DFT results

1. monoclinic SnThRb₂S₄ (P2/m), Cs on the Rb site (Cs(Rb)) (site 2 of 2), 1 in 8: HSE06 calculated widest DOS gap near the Fermi level EF 2.029 eV, calculated gap between the highest occupied and lowest unoccupied levels 2.029 eV
2. In7Te10 (R32), Ti substituting for Te (site 5 of 5), 1 in 20: PBEsol calculated widest DOS gap near the Fermi level EF 0.394 eV, calculated gap between the highest occupied and lowest unoccupied levels 0.394 eV
3. sillimanite (Al₂SiO₅): HISS calculated widest DOS gap near the Fermi level EF 8.260 eV, calculated gap between the highest occupied and lowest unoccupied levels 8.260 eV; vs expt.: band gap = 9.1 eV (single crystal, XPS valence edge plus core-level electron energy loss onset)
4. monoclinic Ge₂MgSb₇Te₁₄ (Cm), far pair: r2SCAN (remark: doubtful: the cells may differ in a second way, such as a distortion that only some of them made, so their differences needn't come from the stated change) calculated widest DOS gap near the Fermi level EF 0.482 eV